{"formula": "GaSb (gallium antimonide)", "sg": "F-43m", "case": "at the lattice parameters of InSb", "xc": "PET-OMat-S (machine-learned potential)", "shear modulus (Hill average) [GPa]": 21.11, "Young's modulus (Hill average) [GPa]": 43.93, "elastic constant C11 [GPa]": 38.37, "elastic constant C12 [GPa]": 4.73, "elastic constant C44 [GPa]": 24.57, "Poisson's ratio (Hill average)": 0.041, "experiment": "unstrained GaSb (phase not stated): shear modulus = 34.2 GPa (isotropic average); unstrained GaSb (sphalerite, F-43m): Young's modulus = 76 GPa, Poisson's ratio = 0.3"}
{"formula": "HgCo2Ti", "sg": "Fm-3m", "xc": "PET-OMat-S (machine-learned potential)", "shear modulus (Hill average) [GPa]": 40.84, "Young's modulus (Hill average) [GPa]": 112.6, "elastic constant C11 [GPa]": 187.0, "elastic constant C12 [GPa]": 138.8, "elastic constant C44 [GPa]": 58.10, "Poisson's ratio (Hill average)": 0.379}
{"formula": "vacancy-ordered double perovskite cesium hexachlorostannate", "xc": "GGA-PBE", "shear modulus (Hill average) [GPa]": 4.50, "Young's modulus (Hill average) [GPa]": 11.52, "elastic constant C11 [GPa]": 13.46, "elastic constant C12 [GPa]": 6.27, "elastic constant C44 [GPa]": 5.24}
{"formula": "ordered InP0.875As0.125", "sg": "R3", "xc": "GFN1-xTB (tight binding)", "shear modulus (Hill average) [GPa]": 26.53, "Young's modulus (Hill average) [GPa]": 70.26, "elastic constant C11 [GPa]": 96.94, "elastic constant C12 [GPa]": 43.51, "elastic constant C13 [GPa]": 51.21, "elastic constant C33 [GPa]": 119.3}
{"formula": "ZrGeO4 (zirconium germanate)", "sg": "Pmn21", "xc": "CHGNet 0.3.0 (machine-learned potential)", "shear modulus (Hill average) [GPa]": 76.99, "Young's modulus (Hill average) [GPa]": 203.7, "Poisson's ratio (Hill average)": 0.323, "longitudinal speed of sound in a polycrystal [km/s]": 7.323, "transverse speed of sound in a polycrystal [km/s]": 3.747, "elastic Debye temperature [K]": 553.6}
{"formula": "PtSi (platinum silicide)", "sg": "P63mc", "xc": "GGA-PBE", "shear modulus (Hill average) [GPa]": 9.72, "Young's modulus (Hill average) [GPa]": 28.25, "energy relative to the Pnma structure [meV/atom]": 269.4}
{"formula": "Hf3Si3N8", "sg": "R3", "xc": "GGA-PBE", "shear modulus (Hill average) [GPa]": 58.38, "Young's modulus (Hill average) [GPa]": 155.6, "elastic constant C11 [GPa]": 205.7, "elastic constant C12 [GPa]": 119.0, "elastic constant C13 [GPa]": 99.85}
{"formula": "CuPt-ordered InP0.5As0.5", "xc": "GGA-PBEsol", "remark": "doubtful", "shear modulus (Hill average) [GPa]": 27.80, "Young's modulus (Hill average) [GPa]": 72.02, "elastic constant C11 [GPa]": 101.9, "elastic constant C12 [GPa]": 42.92, "elastic constant C13 [GPa]": 32.34, "elastic constant C33 [GPa]": 108.4}
{"formula": "L12 TiNi3", "sg": "Pm-3m", "xc": "EAM (force field)", "shear modulus (Hill average) [GPa]": 60.05, "Young's modulus (Hill average) [GPa]": 157.8, "elastic constant C11 [GPa]": 183.9, "elastic constant C12 [GPa]": 119.5, "elastic constant C44 [GPa]": 91.02, "Poisson's ratio (Hill average)": 0.314}
{"formula": "Zn3CaO4", "sg": "Amm2", "xc": "MACE-MPA-0 (machine-learned potential)", "shear modulus (Hill average) [GPa]": 25.85, "Young's modulus (Hill average) [GPa]": 71.71, "Poisson's ratio (Hill average)": 0.387, "longitudinal speed of sound in a polycrystal [km/s]": 5.559, "transverse speed of sound in a polycrystal [km/s]": 2.386, "elastic Debye temperature [K]": 335.3}
{"formula": "B2 MgRh", "xc": "MACE-MPA-0 (machine-learned potential)", "shear modulus (Hill average) [GPa]": 57.23, "Young's modulus (Hill average) [GPa]": 145.7, "elastic constant C11 [GPa]": 162.8, "elastic constant C12 [GPa]": 78.61, "elastic constant C44 [GPa]": 70.28, "Poisson's ratio (Hill average)": 0.273}
{"formula": "ordered Mg0.25Cd0.25Zn0.5O", "sg": "P3m1", "xc": "SevenNet-l3i5 (machine-learned potential)", "shear modulus (Hill average) [GPa]": 34.43, "Young's modulus (Hill average) [GPa]": 93.85, "elastic constant C11 [GPa]": 157.5, "elastic constant C12 [GPa]": 89.83, "elastic constant C13 [GPa]": 86.43, "elastic constant C33 [GPa]": 189.7}
{"formula": "CuAg", "sg": "P4/mmm", "xc": "EAM (force field)", "shear modulus (Hill average) [GPa]": 46.14, "Young's modulus (Hill average) [GPa]": 124.5, "elastic constant C11 [GPa]": 272.9, "elastic constant C12 [GPa]": 71.16, "elastic constant C13 [GPa]": 109.8, "elastic constant C33 [GPa]": 149.1}
{"formula": "L12 Pd3Ti", "xc": "PET-OMat-S (machine-learned potential)", "shear modulus (Hill average) [GPa]": 85.67, "Young's modulus (Hill average) [GPa]": 219.6, "elastic constant C11 [GPa]": 250.1, "elastic constant C12 [GPa]": 126.5, "elastic constant C44 [GPa]": 106.6, "Poisson's ratio (Hill average)": 0.282}
{"formula": "ordered RuGe0.75Sn0.25", "sg": "R3", "xc": "PET-OMat-S (machine-learned potential)", "shear modulus (Hill average) [GPa]": 62.88, "Young's modulus (Hill average) [GPa]": 166.5, "elastic constant C11 [GPa]": 252.5, "elastic constant C12 [GPa]": 118.1, "elastic constant C13 [GPa]": 109.9, "elastic constant C33 [GPa]": 237.5}
{"formula": "ordered Si0.875Ge0.125", "sg": "P-43m", "xc": "GFN1-xTB (tight binding)", "shear modulus (Hill average) [GPa]": 44.73, "Young's modulus (Hill average) [GPa]": 113.5, "elastic constant C11 [GPa]": 125.9, "elastic constant C12 [GPa]": 60.02, "elastic constant C44 [GPa]": 54.88}
{"formula": "cubic sodium antimonide", "sg": "Fm-3m", "xc": "PET-OMAD-S (machine-learned potential)", "shear modulus (Hill average) [GPa]": 10.86, "Young's modulus (Hill average) [GPa]": 27.89, "elastic constant C11 [GPa]": 25.06, "elastic constant C12 [GPa]": 19.78, "elastic constant C44 [GPa]": 24.94}
{"formula": "Zr2LaKO6", "sg": "Fm-3m", "xc": "GGA-PBE", "shear modulus (Hill average) [GPa]": 85.53, "Young's modulus (Hill average) [GPa]": 217.4, "elastic constant C11 [GPa]": 318.9, "elastic constant C12 [GPa]": 77.59, "elastic constant C44 [GPa]": 67.76}
{"formula": "fcc strontium", "xc": "GGA-PBEsol", "shear modulus (Hill average) [GPa]": 6.47, "Young's modulus (Hill average) [GPa]": 16.59, "elastic constant C11 [GPa]": 16.05, "elastic constant C12 [GPa]": 11.05, "elastic constant C44 [GPa]": 11.97, "Poisson's ratio (Hill average)": 0.282, "experiment": "shear modulus = 6.2 GPa (α (fcc)), Young's modulus = 15.7 GPa, C11 = 14.7 GPa (single crystal, 298 K), C12 = 9.9 GPa (single crystal, 298 K), C44 = 9.9 GPa (from measured phonon spectra), Poisson's ratio = 0.28 (α (A1), 298 K)"}
{"formula": "TaTiN2", "sg": "P3m1", "xc": "SevenNet-l3i5 (machine-learned potential)", "shear modulus (Hill average) [GPa]": 35.66, "Young's modulus (Hill average) [GPa]": 101.4, "elastic constant C11 [GPa]": 260.1, "elastic constant C12 [GPa]": 180.1, "elastic constant C13 [GPa]": 204.5, "elastic constant C33 [GPa]": 267.3}
{"formula": "Ga4SbN3", "sg": "P-43m", "xc": "PET-OMAD-S (machine-learned potential)", "shear modulus (Hill average) [GPa]": 57.99, "Young's modulus (Hill average) [GPa]": 149.3, "elastic constant C11 [GPa]": 173.4, "elastic constant C12 [GPa]": 88.87, "elastic constant C44 [GPa]": 71.70}
{"formula": "NbHfO4", "sg": "R-3m", "xc": "SevenNet-l3i5 (machine-learned potential)", "shear modulus (Hill average) [GPa]": 79.66, "Young's modulus (Hill average) [GPa]": 215.6, "elastic constant C11 [GPa]": 346.3, "elastic constant C12 [GPa]": 180.9, "elastic constant C13 [GPa]": 210.9, "elastic constant C33 [GPa]": 305.3}
{"formula": "ScAlN2", "sg": "P4/mmm", "xc": "PET-OMat-S (machine-learned potential)", "shear modulus (Hill average) [GPa]": 164.3, "Young's modulus (Hill average) [GPa]": 390.7, "elastic constant C11 [GPa]": 454.1, "elastic constant C12 [GPa]": 55.24, "elastic constant C13 [GPa]": 124.0, "elastic constant C33 [GPa]": 368.7}
{"formula": "ordered Ba0.5Ca0.5TiO3", "sg": "P4/mmm", "xc": "GGA-PBEsol", "shear modulus (Hill average) [GPa]": 102.7, "Young's modulus (Hill average) [GPa]": 259.5, "elastic constant C11 [GPa]": 327.7, "elastic constant C12 [GPa]": 119.1, "elastic constant C13 [GPa]": 103.6}